Task: estimate the r2SCAN result for Rh8IrAg3Zn12 (space group Cmmm).
Answer: shear modulus 74 GPa and Young's modulus 195 GPa

Task: estimate the HSEsol result for KNa2Zn3Sb3 (space group P-62m).
Answer: net moment 0.00 μB/atom

Q: What does r2SCAN give for HfCuGe2 (space group P4/nmm)?
A: The shear modulus is 77 GPa and the Young's modulus is 194 GPa.

Q: What does r2SCAN give for Co4NiRh (space group P21/m)?
A: The energy of formation is 0.00 eV/atom.

Q: What does r2SCAN give for Pt4Cu3Al (space group Im-3m)?
A: The net moment is 0.00 μB/atom.

Q: What does r²SCAN+D4 give for CdZn(OH)4 (space group P21)?
A: The energy of formation is -1.22 eV/atom.

Q: What does HSEsol give for CsSb (cesium monoantimonide) (space group P3121)?
A: The net moment is 0.00 μB/atom.

Q: What does r2SCAN give for Sr2IrNbO6 (space group C2/m)?
A: The density is 7.32 g/cm³, the energy above competing phases is 4 meV/atom and the cohesive energy is 6.04 eV/atom.

Q: What does HSE06 give for RbScInSe3 (space group C2/m)?
A: The energy of formation is -1.41 eV/atom.

Q: What does r2SCAN give for Ho3Mg3CuGa2 (space group P-62m)?
A: The density is 6.59 g/cm³, the energy above competing phases is -26 meV/atom and the states at Fermi level is 0.37 per eV per atom.

Q: What does HSE06 give for AlSbBr6 (space group Cm)?
A: The calculated least direct gap is 3.14 eV.

Q: What does r2SCAN give for La2Rh5Te3 (space group P-4m2)?
A: The calculated band gap is 0.00 eV.

Task: estimate the r2SCAN result for Pt2B (space group P63/mmc).
Answer: volume 12.8 Å³/atom

Task: estimate the PBE result for LiScGeO4 (space group Imma).
Answer: density 4.15 g/cm³, energy above competing phases 59 meV/atom and cohesive energy 5.55 eV/atom

Q: What does r²SCAN0 give for RbAl(SO4)2 (rubidium aluminum sulfate) (space group P-3m1)?
A: The energy of formation is -2.08 eV/atom.

Q: What does r²SCANh give for MnFe2O4 (manganese ferrite) (space group Imma)?
A: The band gap by r2SCANh is 0.75 eV and the excess of the least direct gap over the band gap by r2SCANh is 1.09 eV.
Experimentally, MnFe2O4 (Fd-3m) has an optical gap of 1.5 eV (nanostructure, 6 nm, diffuse reflectance).